DFT results

With r²SCAN+rVV10 shifted to the HSE06 gap, we obtain for C12H16F4O4 (space group P-1) a refractive index at 589 nm at 32° to the c axis of 1.52, a refractive index at 589 nm for light polarized at 50° to a of 1.58 and a refractive index n at 26° from [010] (λ = 589 nm) of 1.61. With HSE06, we obtain for CaLaCoNbO6 (space group No. 7) a calculated E_g (direct) of 4.00 eV. With r²SCAN+rVV10, we obtain for Cs2Pd3S4 (space group No. 194) an average volume per atom of 27.2 Å3/atom. Experiment gives Cs2Pd3S4 (C2/m) a volume of 25.94 Å³/atom (diffraction). With r2SCAN, we obtain for HfFe2Al5 (space group I4/mmm) a volume-normalized absorption cross section of a small nanosphere in water (400–700 nm) of 13 μm²/μm³ and a volume-normalized absorption cross section of a small nanosphere in water (700–1350 nm) of 4.5 μm²/μm³. Calculations on RhPt2Ga8 (space group No. 12) with r2SCAN yield a product of resistivity and electron mean free path along the least favourable axis of 18.5 ×10⁻¹⁶ Ω m². Calculations on LiMgPb2 (space group P4/mmm) with r2SCAN yield a (V_xx − V_yy)/V_zz at the Pb site of 0.22. With r2SCAN, we obtain for HfTi3Ni2 (space group Cmcm) a number of 5d electrons per hafnium atom in filled states of 3.3, an occupied Hf 5d band centre relative to E_F of -1.86 eV, a number of 3d electrons per titanium atom in filled states of 2.9, an occupied Ti 3d band centre relative to E_F of -1.52 eV, a number of 3d electrons per nickel atom in filled states of 8.8 and an occupied Ni 3d band centre relative to E_F of -2.66 eV. Calculations on BeZnGe2As4 (space group No. 82) with r2SCAN yield an avg. Bader vol. (Be) of 2.8 Å^3, an avg. Bader vol. (Zn) of 15.5 Å^3, an avg. Bader vol. (Ge) of 19.0 Å^3 and an avg. Bader vol. (As) of 28.2 Å^3.